Computed values

At the r²SCAN level, AgMg3Zn2 (Amm2) (remark: without LO-TO splitting) shows a highest zone-center phonon of 301 cm⁻¹. According to r²SCAN+rVV10+SOC, BaPbLu4O8 (Amm2) (-1.5% biaxial strain in the (001) plane) has a computed band gap of 2.97 eV. According to mBEEF, Ni2CuIn3 (P-3m1) has a formation energy of -0.07 eV per atom. According to PBEsol+D3(BJ), ordered CdSe0.6Te0.4 (Imm2) has a computed band gap of 0.36 eV. As measured, CdSe0.6Te0.4 (hexagonal, P63mc) has a band gap of 1.55 eV (film, optical absorption). At the rVV10 level, SnSTe (C2/m) (remark: without LO-TO splitting) shows a highest zone-center phonon of 255 cm⁻¹. At the WC level, SrPbN2 (I-42d) shows a computed band gap of 0.34 eV. According to PBEsol+D3, CuAu-ordered GaAs0.5P0.5 has an energy of mixing from GaP and GaAs in the F-43m structure of 7.508 meV/atom. At the MACE-MPA-0 (machine-learned potential) level, Sc6Al2O (Fm-3m) shows a longitudinal speed of sound in a polycrystal of 6.357 km/s, a transverse speed of sound in a polycrystal of 3.716 km/s and an elastic Debye temperature of 457.5 K. According to HSE06, TiIrMgAl (F-43m) (in the TiIrZnAl lattice) has a computed band gap of 1.64 eV. According to PBEsol, TaNb5AsBi5 (Imm2) has a formation energy of 0.15 eV per atom. At the BLYP+D3 level, Mg6GeO8 (Fm-3m) (remark: doubtful: it includes the strain energy of another functional's geometry) shows a formation energy of -2.82 eV per atom. According to PBEsol, CaGaAlS4 (Cmcm) has a volume of 22.4 Å³ per atom. According to HISS, Ge4SSe2Te (C2/m) has a computed band gap of 0.58 eV. According to PBEsol, LuNbS4 (P2/c) has a bulk modulus of 80 GPa. At the PBEsol level, CaYTeSe (R3m) shows an elastic constant C13 of 44.42 GPa, an elastic constant C33 of 90.77 GPa, an elastic constant C44 of 50.81 GPa, a Drude plasma energy (mean over directions) of 3.913 eV, a Drude plasma energy (in the basal plane) of 4.240 eV and a Drude plasma energy (along c) of 3.161 eV. At the revTPSS level, In2S2Te (Immm) shows a density of states within about 0.2 eV of the Fermi level of 0.226 states/eV per atom. According to r²SCAN, ordered Mg0.75Zn0.25O (P-6m2) (-0.75% (0001) biaxial strain) has a strain normal to the (0001) plane of 0.570 %. According to PBEsol, ScZrRhCu (F-43m) (P = 3 GPa) has a volume of 16.4 Å³ per atom. At the vdW-DF3-opt1 level, Zn4Se2STe (I-42m) shows a formation energy of -0.64 eV per atom. At the HSE03 level, Al6PAs5 (P3m1) shows a computed band gap of 2.16 eV. At the HSE06 level, Ca2HfVSb4 (P2/m) shows a lowest optical phonon at the zone centre (negative if imaginary) of -87.51 cm⁻¹. At the MACE-MPA-0 (machine-learned potential) level, W2RhNi (Pmm2) shows a shear modulus (Hill average) of 104.4 GPa, a Young's modulus (Hill average) of 279.1 GPa, a Poisson's ratio (Hill average) of 0.337, a longitudinal speed of sound in a polycrystal of 5.233 km/s, a transverse speed of sound in a polycrystal of 2.594 km/s and an elastic Debye temperature of 358.2 K. At the PET-OMat-S (machine-learned potential) level, Nb4GePN2 (P-6m2) shows a formation energy of -0.78 eV per atom. At the PBEsol level, CoNi3 (R-3m) (+2.4% (0001) biaxial strain) shows a density of states within about 0.2 eV of the Fermi level of 1.316 states/eV per atom, a mean Fermi velocity of 2.770 10⁵ m/s, a spin polarisation near the Fermi level of -74.40 %, a largest spin moment on one atom of 1.734 μB, an energy relative to the unstrained cell of 17.96 meV/atom and a mean in-plane stress, positive in tension of 10.76 GPa. In the lab, unstrained CoNi3 (Fm-3m) shows an ordered moment of 1.9 μB (for Co, neutron diffraction). According to PBEsol+D3, MgSiF6 (Fm-3m) has a formation energy of -3.33 eV per atom. At the r²SCAN level, TlVBr6 (C2/m) shows a mean distance from the Tl site to its 10 nearest neighbours of 3.602 Å. At the CAM-B3LYP+SOC level, LaBiAl2O6 (R3) (+3% biaxial strain in the (0001) plane, other dimensions held) shows a computed smallest direct gap of 6.916 eV. At the r²SCAN level, HfNbTi2N2 (Pm) shows a computed band gap of 0.00 eV. According to PBEsol, FeGe3Se2Te2 (Cm) (remark: not the ground state) has a density of 6.484 g/cm³, a mean distance to the nearest neighbour of 2.704 Å, a lattice constant a of 13.11 Å, a lattice constant b of 3.967 Å, a lattice constant c of 6.876 Å and a β of the conventional cell of 100.3 °. According to sX-LDA, In4As2PSb (I-4) ((001) plane strained biaxially by +2%, remaining dimensions unchanged) has an energy relative to the unstrained cell of 9.058 meV/atom and a mean in-plane stress, positive in tension of 2.402 GPa. According to PBEsol, SrLuO4 (Cm) (remark: doubtful: a missing or small moment may come from starting with too little spin, or none) has a lowest optical phonon at the zone centre (negative if imaginary) of 100.4 cm⁻¹. At the PBEsol+D3 level, LiLa2CuO2S2 (P-4m2) (+0.8% (100) biaxial strain) shows a volume of 16.3 Å³ per atom.